Simulation summary

Formula  Space group  experimental value  Theory  Lattice parameter a [Å]  b [Å]  c-axis lattice parameter [Å]
Cd₂SnO₄  Pbam  a = 5.546, b = 9.888, c = 3.193 Å (diffraction, on the paper's own axes)  r2SCAN  5.586  9.935  3.200
RbY(TeO₃)₂  Pnma  a = 13.728, b = 6.041, c = 8.632 Å (298 K, diffraction, on the paper's own axes)  vdW-DF3-opt2  13.561  6.109  8.424